When K2GeCl4F2 (C2/m) is calculated with DFT-r2SCAN, the energy of formation is -2.0 eV/atom.

When ordered CoAs0.5P0.5 (Pmn2_1, #31) is calculated with DFT-r2SCAN (remark: metallic, and in good metals electrons carry most of the heat), the bulk over shear modulus is 1.81, the longitudinal sound speed is 6.42 km/s, the transverse sound speed is 3.62 km/s, the mean sound speed is 4.03 km/s, the Debye temperature is 520 K and the minimum lattice thermal conductivity is 1.4 W/(m K).

Experimentally, CaMn7O12 (R-3) has a volume of 10.01 Å³/atom (250 K, diffraction). When CaMn7O12 (Im-3) is calculated with r2SCAN+U, the volume is 10 Å³/atom.

We ran DFT-r2SCAN on Hf6NiRh5 (Immm) and found that its states at Fermi level with spin-orbit coupling is 0.64 per eV per atom and its cohesive energy with spin-orbit coupling is 6.39 eV/atom.

When TiMn3Ba4O12 (R-3m, #166) is calculated with r2SCAN+U, the distance to the next valence band of its spin is 0.00 eV.

We ran DFT-r2SCAN on Ni14GeSb (P4/mmm, #123) and found that its states at the Fermi level is 1.02 per eV per atom.

When ordered Mg0.75Cd0.25Cl2 (R-3m, #166) is calculated with DFT-HSE06, the calculated least direct gap is 5.66 eV and the calculated band gap with spin-orbit coupling is 5.62 eV.

When CrAg3O6 (Cmc2_1, #36) is calculated with DFT-r2SCAN, the net moment is 0.1 μB/atom.

We ran DFT-r2SCAN on AlPt9Mn2 (P4/mmm, #123) and found that its sizes of spin moments (with spin-orbit coupling, Mn) is 4.05 μB and its net spin moment (with spin-orbit coupling) is 8.93 μB per formula unit.

We ran r2SCAN+rVV10 on BiNaRb2 (P6_3/mmc, #194) and found that its mean Bader basin volume (Rb) is 34.6 Å³, its mean Bader basin volume (Na) is 15.1 Å³ and its mean Bader basin volume (Bi) is 83.9 Å³.

In experiments on ZrS2 (P-3m1), the band gap is 1.68 eV (n-type). When zirconium disulphide (P6_3/mmc, #194) is calculated with DFT-HSE06, the calculated least direct gap is 2.28 eV and the calculated band gap with spin-orbit coupling is 1.65 eV.

When Sn3In8 (C2/m, #12) is calculated with DFT-r2SCAN, the states at the Fermi level is 0.44 per eV per atom.